MnSe2O5 (C2/c), (001) surface, 5.1 Å film | HSE06 | computed band gap E_g: 4.1 eV
Cu2GeSe3 (Cmc21), (100) surface, 11.7 Å film | HISS | computed band gap E_g: 1.7 eV [experiment: bulk Cu2GeSe3 (Imm2): band gap = 0.78 eV (direct)]
Mg₂Pb₈TeS₅Se₄ (No. 38) | r²SCANh | computed band gap E_g: 1.2 eV
BiPb₂Br (No. 166) | SOGGA11 | computed band gap E_g: 0.0 eV
MgSr₅ (No. 155), (101̄0) slab, d_slab = 8.1 Å | r²SCAN | computed band gap E_g: 0.0 eV
Ga₃PdCa₃Ge₂ (No. 189) | HSE06 | computed band gap E_g: 0.0 eV
ZnLiRbO₂ (No. 119), (100) slab, d_slab = 7.0 Å | r²SCAN | computed band gap E_g: 2.4 eV
CdPb₃SSe₃ (No. 8) | HISS | computed band gap E_g: 1.4 eV
TaWCr2 (Fm-3m), (110) surface, 4.3 Å film | r²SCAN+rVV10 | computed band gap E_g: 0.0 eV
ZnPd₄Ti₄ (No. 139), (001) slab, d_slab = 5.7 Å | HSE06 | computed band gap E_g: 0.0 eV
TaBa₂RbO₅ (No. 71) | HSE06 | computed band gap E_g: 4.8 eV
RbCsTe₃ (No. 36) | TPSSh | computed band gap E_g: 1.2 eV
Hf₄SiP (No. 124) | rev-vdW-DF2 | computed band gap E_g: 0.0 eV
famatinite-type Ga₃InN₄, (100) slab, d_slab = 6.9 Å | HSE06 | computed band gap E_g: 0.9 eV [experiment: Ga3InN4 (alloy, P63mc): band gap = 2.55 eV (film, 105 nm, 295 K, optical transmission)]
Sc₇Y₃ (No. 12), (010) slab, d_slab = 7.0 Å | HISS | computed band gap E_g: 0.0 eV
Ag₂AuBa₄ (No. 12), (110) slab, d_slab = 13.8 Å | HSE06 | computed band gap E_g: 0.0 eV